| Compound | Space group | lab value | Method | Shear modulus [GPa] | Young's modulus [GPa] | Poisson ratio | Mass density [g cm⁻³] | Bulk modulus under hydrostatic loading [GPa] | Universal elastic anisotropy (A$_{U}$) |
|---|---|---|---|---|---|---|---|---|---|
| Sr$_{2}$Pd$_{3}$Zn$_{6}$ | P$\bar{6}$2m, No. 189 | - | DFT-r2SCAN | 21.1 | 56.8 | 0.35 | 6.83 | 61.8 | 0.03 |
| CaLaMg$_{2}$Sn$_{2}$ | P$\bar{3}$m1, No. 164 | - | DFT-r2SCAN | 37.3 | 89.5 | 0.20 | 4.77 | 48.1 | 0.53 |
| Ti$_{4}$V$_{3}$Mn$_{5}$ | Amm2, No. 38 | - | DFT-r2SCAN | 73.0 | 179 | 0.23 | 6.04 | 110 | 0.25 |
| Ca$_{2}$AuIn$_{8}$ | P4/mmm, No. 123 | - | DFT-r2SCAN | 19.8 | 52.2 | 0.32 | 7.17 | 48.0 | 0.17 |
| Ca2Ir4Ga3Sn | P-4m2 | - | DFT-r2SCAN | 31.3 | 86.9 | 0.39 | 10.3 | 125 | 0.35 |
| TiPd$_{6}$Pt | P4/mmm, No. 123 | - | DFT-r2SCAN | 64.7 | 175 | 0.35 | 12.3 | 201 | 1.3 |
| La$_{2}$Rh$_{3}$AuGe$_{4}$ | P$\bar{4}$m2, No. 115 | - | DFT-r2SCAN | 24.0 | 67.7 | 0.41 | 9.29 | 129 | 11 |
| LaMgRhSi$_{2}$ | I$\bar{4}$m2, No. 119 | - | DFT-r2SCAN | 62.6 | 158 | 0.26 | 5.68 | 109 | 0.32 |
| mullite-type Bi$_{2}$Ga$_{4}$O$_{9}$ | - | bulk modulus 102 GPa (synchrotron powder XRD in diamond anvil cell) | DFT-r2SCAN | 57.4 | 145 | 0.27 | 7.14 | 103 | 0.42 |
| Ba$_{2}$Nd$_{2}$Fe$_{4}$O$_{11}$ | Cmmm, No. 65 | - | r2SCAN+U | 83.8 | 214 | 0.28 | 6.57 | 159 | 0.21 |
| terbium scandate | Pnma, No. 62 | - | DFT-r2SCAN | 90.1 | 232 | 0.29 | 6.79 | 178 | 0.13 |
| W$_{3}$Ni$_{2}$Ir$_{2}$ | Cmmm, No. 65 | - | DFT-r2SCAN | 155 | 401 | 0.29 | 18.2 | 325 | 0.67 |